DFT results

Cd$_6$Ba$_5$ in P$\bar{6}$m2, No. 187 | PET-OMat-S (machine-learned potential) | E$_{form}$ -0.27 eV/atom
CoRh$_8$(001) in I4/mmm, No. 139, 5.6 Å thin film | DFT (r2SCAN) (remark: not the ground state; doubtful) | density of states within about 0.2 eV of the Fermi energy 1.312 states/eV per atom
AlIn$_4$PSb$_4$ in R3m, No. 160, neutral P-on-In antisite defect (P$_{\mathrm{In}}$) (site 2 of 4), 30-atom simulation cell | hybrid DFT (HSE06) (remark: doubtful: the average over energy may be far from the value at the Fermi level itself, and can even change the other way) | density of states within about 0.4 eV of the Fermi energy 0.045 states/eV per atom
LaI3 in Cmcm, sheet, 3 layers | HSE06+D3(BJ) | theoretical smallest direct gap 2.778 eV
PdV$_5$ in Cmmm, No. 65 | optPBE-vdW | density of states within about 0.4 eV of the Fermi energy 1.111 states/eV per atom
CuAlSSe in Cc, As substituting for S, 1 in 10 | WC (remark: doubtful: it includes the strain energy of another functional's geometry) | energy of substitution 2.23 eV
Sn$_7$In$_2$(10$\bar{1}$0) in P$\bar{3}$1m, No. 162, 4.9 Å thin film | MACE-MPA-0 (machine-learned potential) (remark: doubtful: the cells may differ in a second way, such as a distortion that only some of them made, so their differences needn't come from the stated change) | specific surface energy 0.32 J m-2
Sr2MgTeO6 in C2/m, Bi substituting for Sr, 1 in 6 | DFT (r2SCAN) | a-axis length 9.810 angstrom | b 5.652 angstrom | c 5.707 angstrom | average distance from the dopant site to its 12 nearest neighbors 2.842 angstrom | lattice volume change on a per-atom basis 3.287 %
AgYCaS$_3$(100) in P2$_1$/m, No. 11, 7.3 Å thin film | HISS (remark: doubtful: it includes the strain energy of another functional's geometry) | specific surface energy 0.93 J m-2
Ni$_2$TiHfSi$_2$(11$\bar{2}$0) in R3m, No. 160, 9.9 Å thin film | hybrid DFT (HSE06) | theoretical smallest direct gap 0.210 eV
AsO2, Br substituting for O (site 1 of 3) in a sheet, 1 in 16 | DFT (r2SCAN) | net μ$_{spin}$ per cell 1 μB | highest spin magnetic moment among all atomic sites 0.380 μB
Ni$_4$PtFe$_2$ in Cm, No. 8 | PET-OMat-S (machine-learned potential) | V/N 11.9 Å^3/atom
AgSe$_2$NbO$_7$ in Cmcm, No. 63, substitutional Te impurity at the Se site (Te$_{\mathrm{Se}}$), 1 in every 8 substituted | ωB97X | theoretical largest energy gap near the Fermi level 7.832 eV | theoretical HOMO-LUMO energy gap ΔE$_{HL}$ 7.832 eV [lab value: undoped AgSe2NbO7 (Cmcm): band gap = 3.12 eV (powder, 295 K, diffuse reflectance)]
alpha-quartz germanium(IV) oxide in P3$_1$21, No. 152, substitutional Ni impurity at the Ge site (Ni$_{\mathrm{Ge}}$), x_Ni = 16.7% | hybrid DFT (HSE06) | a-axis length 5.077 angstrom | c 5.705 angstrom | average distance from the dopant site to its 4 nearest neighbors 1.782 angstrom | lattice volume change on a per-atom basis 0.611 %
tetragonal trizinc diphosphide, substitutional Ga impurity at the Zn site (Ga$_{\mathrm{Zn}}$) (site 2 of 3), 1 in every 24 substituted | hybrid DFT (HSE06) | theoretical largest energy gap near the Fermi level 0.583 eV | theoretical HOMO-LUMO energy gap ΔE$_{HL}$ 0.000 eV [lab value: undoped Zn3P2 (P42/nmc): band gap = 1.5 eV (300 K, direct)]
La5Ir2Sn in Fmmm | DFT (r2SCAN) | a-axis length 11.49 angstrom | b 11.50 angstrom | c 14.17 angstrom
ordered Hf$_{0.5}$Zr$_{1.5}$Al in P$\bar{3}$m1, No. 164 | PET-OMAD-S (machine-learned potential) | V/N 19.8 Å^3/atom
In$_5$Ge(010) in Cmmm, No. 65, 8.2 Å thin film | DFT (PBEsol) | specific surface energy 0.37 J m-2
Fe$_2$VS$_4$ in Cm, No. 8 | BLYP (remark: doubtful: a missing or small moment may come from starting with too little spin, or none) | E$_{form}$ -0.53 eV/atom
Cu$_2$Ag$_3$ in I4/mmm, No. 139, substitutional Au impurity at the Cu site (Au$_{\mathrm{Cu}}$), 1 in every 10 substituted | hybrid DFT (HSE06) (remark: doubtful) | density of states within about 0.4 eV of the Fermi energy 0.199 states/eV per atom
Al$_4$GaInP$_6$ in P3m1, No. 156, neutral Al vacancy defect (v$_{\mathrm{Al}}$) (site 4 of 4), 48-atom simulation cell | r2SCAN+D4 (remark: doubtful: the moment doesn't fit the electron count, so bands are partly filled on this k-mesh) | net μ$_{spin}$ per cell 1.223 μB | highest spin magnetic moment among all atomic sites 0.370 μB
Sr4PdZn3 in Pmm2, Ga substituting for Zn (site 3 of 3), 1 in 12 | DFT (PBEsol) | energy of substitution -0.43 eV
diarsenic triselenide (As$_2$Se$_3$) in C2/m, No. 12, substitutional Mn impurity at the As site (Mn$_{\mathrm{As}}$) (6-fold site), 1 in every 12 substituted | GW (G0W0 from r2SCAN) (remark: doubtful) | theoretical largest energy gap near the Fermi level 0.503 eV [lab value: undoped As2Se3 (amorphous): optical gap = 1.77 eV]
NaCdAs in F-43m, (110) surface, 13.8 Å film | SCAN+rVV10 | ionization potential (IP) 3.75 eV
BaSr2TaN3 in Amm2 | DFT (r2SCAN) | m$_e$* 0.71 m0
Ag4TaNb3O12 in Im-3m | DFT (r2SCAN) | m$_e$* 0.43 m0
Ba2BiTaO6 in R-3, La substituting for Ba, 1 in 8 | DFT (r2SCAN) | energy of substitution 0.16 eV
CsScCdCl6 in P312, (11-20) surface, 13.3 Å film | DFT (r2SCAN) | specific surface energy 0.19 J m-2
CuGeAsS(11$\bar{2}$0) in R3m, No. 160, 5.7 Å thin film | DFT (r2SCAN) | average distance from each atom to its closest neighbor 2.271 angstrom | geometric slab thickness excluding atomic radii 4.309 angstrom | minimum nearest-neighbour distance 2.187 angstrom
NbTe$_3$ in Cmcm, No. 63, freestanding sheet, 2-layer slab | mBEEF | density of states within about 0.2 eV of the Fermi energy 0.430 states/eV per atom
Pt$_2$CaB$_2$C in I4/mmm, No. 139, neutral C-on-B antisite defect (C$_{\mathrm{B}}$), 30-atom simulation cell | revTPSS | density of states within about 0.4 eV of the Fermi energy 0.183 states/eV per atom
ZrY$_5$Sb$_6$ in C2/m, No. 12 | DFT-LDA | density of states within about 0.4 eV of the Fermi energy 0.299 states/eV per atom